First-principles data

Calculations on LaY2ScO6 (P3m1) with WC yield a CBM effective mass of 1.21 m0.

With MS2, we obtain for BaPbHf2O6 (P4/mmm) a CBM effective mass of 0.80 m0.

Calculations on InAlSb2 (P3m1) ((0001) in-plane biaxial strain of -1.5%, no out-of-plane cell relaxation) with PBEsol yield a CBM effective mass of 0.05 m0.

Calculations on BaZnNF (P4/nmm) with LAK yield a CBM effective mass of 0.33 m0.

With r2SCAN, we obtain for Cs2LiInCl6 (R-3m) ((0001) in-plane biaxial strain of +1.6%, no out-of-plane cell relaxation) a CBM effective mass of 0.84 m0.

Calculations on rock-salt silver bromide (Fm-3m) (+0.5% isotropic strain within the (111) plane) with PW91 yield a CBM effective mass of 0.20 m0. Experiment gives unstrained AgBr (Fm-3m) an electron mass of 0.289 m_e (polaron mass, cyclotron resonance).

With PBE, we obtain for RbP2BiSe6 (P21) (remark: doubtful) a CBM effective mass of 1.52 m0.

Calculations on h-boron nitride (ε_[11-20] = -2%, uniaxial) with LDA yield a CBM effective mass of 0.52 m0.

With PBEsol, we obtain for cubic barium stannate (Pm-3m) a CBM effective mass of 0.16 m0. Experiment gives BaSnO3 (cubic perovskite, Pm-3m) an electron mass of 0.19 m_e (film, 1.6e+19 carriers per cm³, n-type doped).

Calculations on Ca6P3Br2Cl (P31m) with PBE+D3(BJ) yield a CBM effective mass of 0.76 m0.

Calculations on 3C-SiC (F-43m) (+2.4% uniaxial strain along [001], other dimensions held) with GFN1-xTB (tight binding) yield a CBM effective mass of 0.44 m0. In the lab, unstrained SiC (3C, F-43m) shows an electron mass of 0.32 m_e (conductivity).

Calculations on Y2TaNbO8 (C2) with PBE yield a CBM effective mass of 3.28 m0.

Calculations on MnZnC2O6 (R-3) with r2SCAN (remark: doubtful) yield a CBM effective mass of 1.11 m0.

Calculations on InGaZnO4 (IGZO) (R3m) (uniaxially strained by -4.5% along [0001], zero transverse strain) with PBEsol yield a CBM effective mass of 0.21 m0. Experimentally, unstrained InGaZnO4 (R-3m) has an electron mass of 0.2 m_e (Seebeck coefficient against carrier density).

Calculations on Cs2SnGeBr6 (P4/m) with PBEsol (remark: doubtful: the gap is so narrow that the bands may be inverted) yield a CBM effective mass of 0.06 m0.

With PBE, we obtain for Hf3ZrO8 (P-4m2) (ε_[100] = +1.5%, uniaxial) (remark: doubtful: the differences between the cells may be largely numerical noise or rounding) a CBM effective mass of 1.04 m0.

With PBEsol, we obtain for CdZn3S4 (P3m1) (uniaxially strained by +2.4% along [1-100], zero transverse strain) a CBM effective mass of 0.15 m0.

Calculations on cubic lead hafnate with PBE yield a CBM effective mass of 0.28 m0.

With PBEsol, we obtain for Al4P3As (I-42m) (-1% biaxial strain in the (001) plane) a CBM effective mass of 0.30 m0.

Calculations on a sheet of WMoSe4 with GFN1-xTB (tight binding) yield a CBM effective mass of 0.58 m0.

Calculations on CaTiO3 (Pm-3m) (on the lattice of CaZrO3) with r2SCAN (remark: doubtful) yield a CBM effective mass of 0.71 m0.

With PBEsol+U, we obtain for BaSrTi2O6 (BST50) (P4/mmm) (external pressure of 3 GPa) a CBM effective mass of 0.60 m0.

With PBEsol, we obtain for CdHgZn2S4 (Cm) (-1% isotropic strain within the (100) plane) a CBM effective mass of 0.11 m0.

With PW91, we obtain for BAl3P2As2 (Pmm2) a CBM effective mass of 0.36 m0.